Co1 Fe1 (Cmmm) by SevenNet-l3i5 (machine-learned potential) -> volume 11.4 Å³/atom [measured: Co1 Fe1 (Pm-3m): volume = 11.66 Å³/atom (diffraction)]
Li5Sb (R32), +1.6% biaxial strain in the (0001) plane by GGA-PBE -> volume 18.9 Å³/atom
InGaTe2 (P-6m2) by PBE+D3(BJ) -> volume 32.4 Å³/atom
Al2 Ga2 In1 N5 (Cm) by PET-MAD-S 1.6+D3(BJ) (machine-learned potential) -> volume 11.6 Å³/atom
Ge1 In1 Sc1 Se4 (I-4m2) by MACE-MPA-0 (machine-learned potential) -> volume 24.7 Å³/atom
As1 Ca2 Na2 Sb1 (P4mm) by PET-OMat-S (machine-learned potential) -> volume 32.9 Å³/atom
Al1 N4 Sc2 Y1 (P1) by GGA-PBEsol -> volume 11.5 Å³/atom
rock salt LaAs (Fm-3m), -3.6% biaxial strain in the (001) plane by CHGNet 0.3.0 (machine-learned potential) -> volume 28.1 Å³/atom [measured: unstrained LaAs (Fm-3m): volume = 29.09 Å³/atom (diffraction)]
MgZnO2 (P3m1) by WC -> volume 11.9 Å³/atom
Sr2F3Cl (R3m) by SevenNet-0 (machine-learned potential) -> volume 20.6 Å³/atom
zinc-blende ZnS (F-43m) by PET-OMat-S+D3(BJ) (machine-learned potential) -> volume 19.5 Å³/atom [measured: volume = 19.09 Å³/atom (diffraction)]
Fe3 Ni5 Pt4 (Amm2), +3% biaxial strain in the (010) plane by PET-OMat-S (machine-learned potential) -> volume 13.4 Å³/atom